Simulation summary

With MS2, we obtain for rock-salt YN (space group Fm-3m) a V/N of 14.6 Å³/atom. Experimentally, it has a volume of 14.65 Å³/atom (diffraction). With DFT-LDA, we obtain for NaCl-type LaS a V/N of 24.0 Å³/atom. As measured, LaS (Fm-3m) has a volume of 25.08 Å³/atom (diffraction). Calculations on Ni2TiIn (space group Fm-3m) with r2SCAN0 yield a V/N of 13.7 Å³/atom. Calculations on yttrium iron garnet (Y₃Fe₅O₁₂) with r2SCAN0 yield a V/N of 11.7 Å³/atom. When Y3Fe5O12 (Ia-3d) is measured, the volume is 11.85 Å³/atom (diffraction). With MS2, we obtain for B20 PtAl a V/N of 14.4 Å³/atom. Calculations on pyrite-type RuSe₂ with SCAN yield a V/N of 17.5 Å³/atom. In the lab, it shows a volume of 17.41 Å³/atom (diffraction). With HSE06+D3, we obtain for B4 Re1 (space group P6₃/mmc, hexagonal) a V/N of 7.7 Å³/atom. With BLYP, we obtain for ilmenite FeTiO₃ a V/N of 10.8 Å³/atom. Experimentally, it has a volume of 10.53 Å³/atom (diffraction). Calculations on calcite CaCO₃ with HSEsol yield a V/N of 12.0 Å³/atom. Experiment gives it a volume of 12.27 Å³/atom (diffraction). Calculations on O7 Sn2 Ta2 (space group Fd-3m, cubic) with vdW-DF3-opt2 yield a V/N of 13.8 Å³/atom. Measurements on it find a volume of 13.08 Å³/atom (diffraction). With vdW-DF2, we obtain for Cr2 Ni1 O4 (space group Fd-3m, cubic) a V/N of 11.0 Å³/atom. Experiment gives it a volume of 10.24 Å³/atom (302 K, diffraction). With HSE06+D3, we obtain for B2 HfCo a V/N of 15.8 Å³/atom. When it is measured, the volume is 15.84 Å³/atom (diffraction). Calculations on Hf3 Si2 (space group P4/mbm, tetragonal) with revTPSS yield a V/N of 17.6 Å³/atom. Calculations on LaOs4Sb12 (space group Im-3) with B3LYP yield a V/N of 25.1 Å³/atom. With r2SCAN+rVV10, we obtain for Bi1 Cs1 Ge1 S4 (space group P2₁/c, monoclinic) a V/N of 28.3 Å³/atom. In the lab, it shows a volume of 28.72 Å³/atom (153 K, diffraction). With LAK, we obtain for CsCl-type MgAg a V/N of 19.1 Å³/atom. Measurements on MgAg (Pm-3m) find a volume of 18.00 Å³/atom (diffraction).